orthorhombic LaCoAl4 intermetallic in No. 63 by GGA-PBEsol => formation enthalpy -0.49 eV atom⁻¹
cubic Na9PTe3 in No. 221 by HSE06 (remark: doubtful: it includes the strain energy of another functional's geometry) => formation enthalpy -0.83 eV atom⁻¹
bismuthinite (bismuth sulphide) by PET-OMat-S+D3(BJ) (machine-learned potential) => formation enthalpy -0.50 eV atom⁻¹ [expt.: formation enthalpy -143.1 kJ/mol (orthorhombic, 298 K)]
cubic SnAu intermetallic in No. 221 by LDA (remark: doubtful: it includes the strain energy of another functional's geometry) => formation enthalpy -0.03 eV atom⁻¹ [expt.: SnAu (hexagonal, P63/mmc): formation enthalpy -30.5 kJ/mol (298 K)]
tetragonal Pb4As2O in No. 107 by HSE06 (remark: doubtful: it includes the strain energy of another functional's geometry) => formation enthalpy -0.16 eV atom⁻¹
In3AlP2Sb2 in P-4m2 by r²SCAN => formation enthalpy -0.31 eV atom⁻¹
orthorhombic PbMgSn2Se4 (lead magnesium tin selenide) in No. 65 by MACE-MPA-0 (machine-learned potential) => formation enthalpy -0.64 eV atom⁻¹
monoclinic PdSBr in No. 12 by LDA (remark: doubtful: it includes the strain energy of another functional's geometry) => formation enthalpy -0.49 eV atom⁻¹
rhombohedral caesium hexafluorouranate(V) in No. 148 by HSE06 => formation enthalpy -3.72 eV atom⁻¹ [expt.: formation enthalpy -2739 kJ/mol (298.15 K, solution calorimetry)]
trigonal ordered RbPbP0.5As0.5 in No. 156 by PET-MAD-S 1.6 (machine-learned potential) => formation enthalpy -0.44 eV atom⁻¹
orthorhombic Nb3B4 (niobium boride) in No. 71 by r²SCAN => formation enthalpy -0.84 eV atom⁻¹
hexagonal CaMnPH in No. 186 by MACE-MPA-0 (machine-learned potential) (remark: not the ground state) => formation enthalpy -0.61 eV atom⁻¹
Cu3TaS3Te in R3m by r²SCAN => formation enthalpy -0.64 eV atom⁻¹
cubic PtHg7 intermetallic in No. 225 by rMS-RPBEl (remark: doubtful: it includes the strain energy of another functional's geometry) => formation enthalpy 0.19 eV atom⁻¹
NbSn2S6 in R-3 by RPA@r2SCAN => formation enthalpy -0.73 eV atom⁻¹
NaSnBr3 in P1 by rev-vdW-DF2 => formation enthalpy -1.30 eV atom⁻¹